Benchmark for ganomalite (Ca5Pb9MnSi9O33)

### Density
| source | value | notes |
|---|---|---|
| r²SCAN | 5.67 g/cm³ | calculated |
| r²SCAN+U | 5.66 g/cm³ | calculated |
| measured | 5.74 g/cm³ | ganomalite, measured specific gravity |

### Volume
| source | value | notes |
|---|---|---|
| r²SCAN+U | 14.92 Å³/atom | calculated |
| r²SCAN | 14.89 Å³/atom | calculated |
| measured | 14.93 Å³/atom | diffraction |